NiZrGe2 (Pmn21) by PET-OMat-S (machine-learned potential) → G_Hill 37.59 GPa, modulus of elasticity (Hill average) 100.5 GPa
Cd3CoSe2S2 (Amm2) by PET-OMat-S (machine-learned potential) → G_Hill 17.61 GPa, modulus of elasticity (Hill average) 47.37 GPa, max. Γ phonon freq. (computed cell) 274.6 1/cm, excess enthalpy over a mechanical mixture of Amm2 Cd3CoS4 and Amm2 Cd3CoSe4 4.205 meV atom⁻¹, isotropic Poisson ratio (VRH) 0.345, polycrystalline longitudinal sound velocity 3.866 km/s
InScLa2O6 (P21/c) by SevenNet-0 (machine-learned potential) → G_Hill 59.45 GPa, modulus of elasticity (Hill average) 156.3 GPa
MnLi4Na2Cl8 (I4/mmm) by MACE-MPA-0 (machine-learned potential) → G_Hill 13.15 GPa, modulus of elasticity (Hill average) 33.50 GPa, max. Γ phonon freq. (computed cell) 311.3 1/cm, excess enthalpy over a mechanical mixture of Fm-3m Na6MnCl8 and Fm-3m Li6MnCl8 23.27 meV atom⁻¹, isotropic Poisson ratio (VRH) 0.274, polycrystalline longitudinal sound velocity 4.374 km/s
Bi4O4TeSe (Cmmm) by MACE-MPA-0 (machine-learned potential) → G_Hill 23.75 GPa, modulus of elasticity (Hill average) 65.25 GPa, max. Γ phonon freq. (computed cell) 454.5 1/cm, excess enthalpy over a mechanical mixture of I4/mmm Bi2O2Se and I4/mmm Bi2O2Te 8.690 meV atom⁻¹
ordered Sc0.5In0.5N (P4/mmm) by PW91 → G_Hill 113.6 GPa, modulus of elasticity (Hill average) 282.1 GPa, isotropic Poisson ratio (VRH) 0.241, polycrystalline longitudinal sound velocity 7.225 km/s, v_t (polycrystal) 4.221 km/s, θ_D from elastic constants 605.0 K
Li3SbSe3 (R-3) by PET-OMat-S (machine-learned potential) → G_Hill 17.17 GPa, modulus of elasticity (Hill average) 41.55 GPa, c11 45.85 GPa, c12 13.68 GPa, c13 13.34 GPa, c33 42.52 GPa
ordered Cd0.25Hg0.25Zn0.5S (Pm) by MACE-MPA-0+D3(BJ) (machine-learned potential) → G_Hill 20.40 GPa, modulus of elasticity (Hill average) 55.43 GPa
ordered Si0.75Ge0.25 (P-4m2) by DFT-r2SCAN → G_Hill 65.43 GPa, modulus of elasticity (Hill average) 158.2 GPa, mixing energy relative to Si and Ge in the Fd-3m structure 12.39 meV atom⁻¹, isotropic Poisson ratio (VRH) 0.209, polycrystalline longitudinal sound velocity 7.542 km/s, v_t (polycrystal) 4.574 km/s
NiRbCl3 (P63/mmc) by DFT-PBEsol (remark: not the ground state) → G_Hill 6.85 GPa, modulus of elasticity (Hill average) 18.48 GPa, c11 35.23 GPa, c12 11.92 GPa, c13 8.53 GPa, c33 56.56 GPa [measured: C11 = 37.1 GPa (295 K, Brillouin scattering), C33 = 54.2 GPa (at room temperature, by Brillouin scattering)]
ordered In0.75Ga0.25Sb0.5P0.5 (Cmm2) by DFT-r2SCAN → G_Hill 29.70 GPa, modulus of elasticity (Hill average) 75.77 GPa, max. Γ phonon freq. (computed cell) 297.6 1/cm, excess enthalpy over a mechanical mixture of P-43m In3GaP4 and P-43m In3GaSb4 58.88 meV atom⁻¹, isotropic Poisson ratio (VRH) 0.276, Vickers hardness predicted by an empirical model 4.484 GPa
W3Ta2Ge2Si8 (Fmm2) by SevenNet-l3i5 (machine-learned potential) → G_Hill 93.18 GPa, modulus of elasticity (Hill average) 243.1 GPa, isotropic Poisson ratio (VRH) 0.304
rock-salt YN by WC → G_Hill 127.2 GPa, modulus of elasticity (Hill average) 305.8 GPa, c11 345.4 GPa, c12 84.00 GPa, c44 125.0 GPa, isotropic Poisson ratio (VRH) 0.202
Cu3Pt2Co3 (P4mm) by MACE-MPA-0 (machine-learned potential) → G_Hill 76.47 GPa, modulus of elasticity (Hill average) 199.5 GPa, c11 235.3 GPa, c12 141.3 GPa, c13 135.4 GPa, c33 235.6 GPa
diamond-cubic Ge by r²SCAN+rVV10 → G_Hill 55.19 GPa, modulus of elasticity (Hill average) 133.2 GPa, c11 129.8 GPa, c12 48.41 GPa, c44 67.69 GPa, isotropic Poisson ratio (VRH) 0.206 [measured: shear modulus = 52 GPa (300 K), Young's modulus = 128 GPa, C11 = 129 GPa (cubic, single crystal, 298 K), C12 = 48 GPa (diamond), C44 = 67.1 GPa (diamond structure), Poisson's ratio = 0.278 (diamond cubic, 125 to 375 K)]
AlH3 (Fd-3m) by DFT-PBE → G_Hill 31.97 GPa, modulus of elasticity (Hill average) 73.06 GPa, c11 69.66 GPa, c12 16.25 GPa, c44 36.06 GPa